DFT results

KNbS2 (P63/mmc, no. 194) was studied in DFT-PBEsol (remark: without LO-TO splitting), where its highest Γ-point phonon frequency equals 414 cm^-1. ZrGa2-type Al2Ti was studied in DFT-PBE (remark: without LO-TO splitting), where its highest Γ-point phonon frequency equals 347 cm^-1. Within DFT-PBEsol, AlCuGa (F-43m, no. 216) (remark: without LO-TO splitting) is found to have a highest Γ-point phonon frequency of 265 cm^-1. Within MACE-MPA-0 (machine-learned potential), Co2Fe3Mn (Cmmm, no. 65) (remark: without LO-TO splitting) is found to have a highest Γ-point phonon frequency of 262 cm^-1. In experiments on unstrained MoNa2O4 (cubic spinel, Fd-3m), the highest zone-centre phonon is 888 cm⁻¹ (powder, 300 K, Raman spectroscopy). α-MoNa2O4 (-1% isotropic strain within the (001) plane) was studied in DFT-r2SCAN (remark: without LO-TO splitting), where its highest Γ-point phonon frequency equals 914 cm^-1. ordered PtGe0.375Si0.625 (Pm, no. 6) was studied in SevenNet-l3i5 (machine-learned potential) (remark: without LO-TO splitting), where its highest Γ-point phonon frequency equals 364 cm^-1. Within SevenNet-0 (machine-learned potential), InGa2AlSb4 (R3m) (remark: without LO-TO splitting) is found to have a highest Γ-point phonon frequency of 273 cm^-1. Within DFT-PBEsol, δ′-NNb (-1% isotropic strain within the (0001) plane) (remark: without LO-TO splitting) is found to have a highest Γ-point phonon frequency of 671 cm^-1.